{"formula": "galena (lead sulfide)", "sg": "Fm-3m, cubic", "case": "(110) surface, 8.5 Å film", "xc": "HSE06", "electron affinity [eV]": 3.02, "lab value": "PbS (Fm-3m): electron affinity = 4.6 eV (300 K)"}
{"formula": "ilmenite-type lithium niobate (11-20) surface", "sg": "R-3, rhombohedral", "case": "5.2 Å film", "xc": "PBEsol", "surface energy [J/m²]": 0.59}
{"formula": "orthorhombic barium iodide (010) surface", "case": "5.4 Å film", "xc": "HSE06@PBE", "ionization potential [eV]": 7.38}
{"formula": "α-germanium selenide", "sg": "Pnma, orthorhombic", "case": "2D sheet, 4 layers", "xc": "PBE+rVV10L", "electron affinity [eV]": 3.72, "lab value": "GeSe (Pnma): electron affinity = 4.27 eV (ionisation energy less the band gap)"}
{"formula": "wurtzite zinc oxide", "sg": "P63mc, hexagonal", "xc": "PBEsol", "calculated widest gap near the Fermi level [eV]": 0.681, "calculated gap between filled and empty levels [eV]": 0.681, "lab value": "band gap = 3.3 eV (298 K)"}
{"formula": "WMo2 (11-20) surface", "sg": "P-3m1, trigonal", "case": "11.2 Å film", "xc": "PET-OMAD-S (machine-learned potential)", "surface energy [J/m²]": 3.17}
{"formula": "Pb2ZrSnO6", "sg": "Pmm2, orthorhombic", "xc": "r2SCAN+rVV10", "calculated band gap [eV]": 2.69}
{"formula": "Ga2TeSe", "case": "neutral Se-on-Te antisite in a sheet, 36-atom cell", "xc": "PBEsol", "height between the outermost atoms [Å]": 4.953, "mean outward shift of the defect site's first shell of neighbours [Å]": -0.054, "largest shift of a host atom [Å]": 0.070}
{"formula": "GeSi2N4", "sg": "Pm, monoclinic", "case": "Ga_Ge center (site 1 of 2), 1 in 4", "xc": "PBEsol", "remark": "doubtful: the moment doesn't fit the electron count, so bands are partly filled on this k-mesh", "net spin moment of the cell [μB]": 0.746, "largest spin moment on one atom [μB]": 0.133}
{"formula": "ZrSiC2", "sg": "R3m, rhombohedral", "case": "In_Si center, 1 in 7", "xc": "AM05", "remark": "doubtful", "net spin moment of the cell [μB]": 0.133, "largest spin moment on one atom [μB]": 0.007}
{"formula": "copper indium telluride (110) surface", "sg": "I-42d, tetragonal", "case": "8.7 Å film", "xc": "PBEsol", "calculated band gap [eV]": 0.78, "lab value": "bulk CuInTe2 (chalcopyrite, I-42d): band gap = 0.95 eV (298 K)"}
{"formula": "HfCoNiSi2 (100) surface", "sg": "I-4m2, tetragonal", "case": "7.4 Å film", "xc": "RPBE", "calculated band gap [eV]": 0.00}
{"formula": "NaBiF2Br2", "sg": "P4mm, tetragonal", "case": "V_Na× center, under +2% of biaxial strain in the (001) plane, 24-atom cell", "xc": "LDA", "remark": "doubtful", "net spin moment of the cell [μB]": 0.000, "largest spin moment on one atom [μB]": 0.000}
{"formula": "bcc iron (110) surface", "sg": "Im-3m, cubic", "case": "13.8 Å film", "xc": "r2SCAN", "surface energy [J/m²]": 2.52, "lab value": "Fe (δ, Im-3m): mean surface energy = 1.91 J/m² (at melting point, in argon, zero creep)"}
{"formula": "ScInN2", "sg": "R-3m", "case": "(11-20) surface, 11.5 Å film", "xc": "LDA", "calculated band gap [eV]": 0.38}
{"formula": "Hf3Zr2N5 (010) surface", "sg": "Immm, orthorhombic", "case": "6.8 Å film", "xc": "PET-OMAD-S (machine-learned potential)", "surface energy [J/m²]": 1.41}
{"formula": "Pb4TeSSe2 (100) surface", "sg": "I4/mmm, tetragonal", "case": "6.2 Å film", "xc": "r2SCAN+rVV10", "electron affinity [eV]": 3.02}
{"formula": "RuCoAl2", "sg": "P4/mmm, tetragonal", "case": "V_Ru× center, 32-atom cell", "xc": "PBEsol", "density of states within about 0.4 eV of the Fermi level [states/eV per atom]": 0.605}
{"formula": "nickel disilicide (111) surface", "sg": "Fm-3m, cubic", "case": "15.7 Å film", "xc": "PBEsol", "remark": "doubtful: it includes the strain energy of another functional's geometry", "surface energy [J/m²]": 1.23}
{"formula": "LiAlPI (11-20) surface", "sg": "R3m, rhombohedral", "case": "6.3 Å film", "xc": "PBE", "remark": "doubtful: the cells may differ in a second way, such as a distortion that only some of them made, so their differences needn't come from the stated change", "surface energy [J/m²]": -0.22}
{"formula": "Hg3AsSe3SI", "sg": "P63mc, hexagonal", "case": "2D sheet, 1 layer", "xc": "HSE06@PBE", "calculated smallest direct gap [eV]": 2.688}
{"formula": "fcc indium (001) surface", "case": "11.7 Å film", "xc": "PET-MAD-S 1.6 (machine-learned potential)", "surface energy [J/m²]": 0.39, "lab value": "In (I4/mmm): mean surface energy = 0.63 J/m² (generally measured just below the melting point)"}
{"formula": "ScLuAl2O6", "sg": "P-3m1, trigonal", "case": "Cl_O center (site 1 of 3), 1 in 18", "xc": "HSE06", "calculated widest gap near the Fermi level [eV]": 4.904, "calculated gap between filled and empty levels [eV]": 0.000, "net spin moment of the cell [μB]": 1, "largest spin moment on one atom [μB]": 0.192}
{"formula": "Ti5Al2C3", "sg": "R-3m, rhombohedral", "case": "V_Ti× center (site 1 of 3), 40-atom cell", "xc": "PBEsol", "density of states within about 0.4 eV of the Fermi level [states/eV per atom]": 0.399}
{"formula": "wurtzite InP", "sg": "P63mc", "xc": "r2SCAN+SOC", "calculated smallest direct gap [eV]": 1.073, "lab value": "InP (P63mc): band gap = 1.42 eV (nanostructure, 300 K, photoluminescence)"}
{"formula": "zinc-blende HgSe", "sg": "F-43m", "case": "(110) surface, 6.6 Å film", "xc": "HSE06+D3(BJ)", "calculated band gap [eV]": 1.39, "lab value": "bulk HgSe (F-43m): band gap = 0.0 eV (zero-gap material)"}
{"formula": "YBi2O4Br", "sg": "P4/mmm", "case": "Se substituting for Br, 1 in 4", "xc": "r2SCAN", "remark": "doubtful", "substitution energy [eV]": 2.51}
{"formula": "Mg3Cd3SeTe5", "sg": "P3m1", "case": "neutral Se interstitial, 36-atom cell", "xc": "r2SCAN", "largest shift of a host atom [Å]": 1.309}
{"formula": "AuCu3-type YIn3 (111) surface", "case": "10.7 Å film", "xc": "LDA", "calculated band gap [eV]": 0.00, "lab value": "bulk YIn3 (L1_2, Pm-3m): band gap = 0 eV (a metal, no gap)"}
{"formula": "Mg3ZnS3O", "sg": "Amm2, orthorhombic", "case": "V_Zn× center, 32-atom cell, from the pure elements", "xc": "PBEsol", "remark": "doubtful", "defect formation energy [eV]": 3.33}
{"formula": "cubic zirconium oxysulfide", "case": "Cl_S center, 1 in 8", "xc": "WC", "remark": "doubtful: it includes the strain energy of another functional's geometry", "substitution energy [eV]": 0.63}
{"formula": "BaCaRu2O6", "sg": "Fm-3m, cubic", "xc": "RPBE", "density of states within about 0.4 eV of the Fermi level [states/eV per atom]": 0.550, "spin polarisation near the Fermi level [%]": -2.60, "largest spin moment on one atom [μB]": 1.102}